DFT-r2SCAN predicts that GaNi6As (space group P4/mmm) has a theoretical band gap of 0.00 eV.
HSE06+D3 gives ilmenite-type calcium tin oxide a theoretical band gap of 5.02 eV. Experimentally, it has a band gap of 4.4 eV (powder, optical absorption).
DFT-HSE06 gives ordered Mg0.25Cd0.25Zn0.5Te (space group I-4) a theoretical band gap of 2.25 eV.
DFT-HSE06 gives Y3InO6 (space group Ia-3) a theoretical band gap of 3.99 eV. Measurements on Y1.5In0.5O3 (alloy, Ia-3) find a band gap of 4.7 eV (film, UV-vis transmission).
HSE06+D3 gives CdSr2As2 (space group Cmc2_1) a theoretical band gap of 1.40 eV.
an optimally tuned hybrid predicts that ilmenite-type magnesium metatitanate has a theoretical band gap of 6.06 eV. Experiment gives MgTiO3 (R-3) a band gap of 3.7 eV (geikielite).
DFT-HSE06 predicts that Cu2SiTe2Se (space group Cmc2_1) has a theoretical band gap of 1.14 eV.
DFT-r2SCAN gives Nb2ScK3O8 (space group P-3m1) a theoretical band gap of 4.44 eV.
DFT-r2SCAN gives La6Fe9Al4As (space group I4/mcm) a theoretical band gap of 0.00 eV.
DFT-r2SCAN predicts that aluminium iodate (space group P6_3) has a theoretical band gap of 4.00 eV.
DD-r2SCANH with spin-orbit coupling gives Ga4GeO7 (space group Pmn2_1) a theoretical band gap of 5.48 eV.
DFT-HSE06 predicts that YSbSe3 (space group Pnma) has a theoretical band gap of 1.47 eV.
DFT-HSE06 predicts that CsErCdTe3 (space group Cmcm) (remark: 4f levels left out) has a theoretical band gap of 2.20 eV.
G0W0 with spin-orbit coupling predicts that MgBe2Te3 (space group Cc) has a theoretical band gap of 3.12 eV.
DD-RSH-CAM gives RbSmC2O6 (space group C2/c) (remark: 4f levels left out) a theoretical band gap of 8.99 eV.
DFT-HSE06 gives shirokshinite (K0.5Na0.5MgSi2O5F) a theoretical band gap of 7.28 eV.
DFT-r2SCAN predicts that CuAlTeSe (space group Cc) has a theoretical band gap of 1.52 eV.
PBE0 predicts that WMgYLiO6 (space group P2_1) has a theoretical band gap of 6.00 eV.
r2SCANh gives BiAlCdTe (space group Pmn2_1) a theoretical band gap of 0.92 eV.
DD-RSH-CAM with spin-orbit coupling gives Al5CuS8 (space group P-42m) a theoretical band gap of 3.57 eV.
DFT-r2SCAN predicts that BaAlGe (space group P-6m2) has a theoretical band gap of 0.00 eV. In the lab, it shows a band gap of 0 eV (a metal, no gap).
DFT-HSE06 gives Ga4CdSb4S (space group R3m) a theoretical band gap of 0.76 eV.
DFT-HSE06 gives PbSb2O6-type calcium metaantimonate (space group P-31m) a theoretical band gap of 4.88 eV. Measurements on CaSb2O6 (P-31m) find a band gap of 5.0 eV (powder, optical).
DFT-HSE06 gives ordered NaIn0.5Al0.5Te2 (space group I-4) a theoretical band gap of 2.57 eV.
DFT-r2SCAN gives ZnCa3O4 (space group P6_3mc) a theoretical band gap of 2.67 eV.
DFT-HSE06 predicts that Sr3Ge2O7 (space group I4/mmm) has a theoretical band gap of 3.42 eV.
DFT-r2SCAN predicts that Cu3Dy3Sb4 (space group I-43d) (remark: 4f levels left out) has a theoretical band gap of 0.43 eV.
DFT-HSE06 gives ZrSi2O6 (space group C2/c) a theoretical band gap of 5.96 eV.
revTPSS gives Co5CuS8 (space group F-43m) a theoretical band gap of 0.00 eV.
DD-RSH-CAM with spin-orbit coupling predicts that Zn2MgS3 (space group Cmc2_1) has a theoretical band gap of 4.64 eV.
r2SCANh gives Sr3Al3TaSi2O14 (space group P321) a theoretical band gap of 6.23 eV.
r2SCANh gives NaCaSiO4H (space group P2_1) a theoretical band gap of 6.12 eV.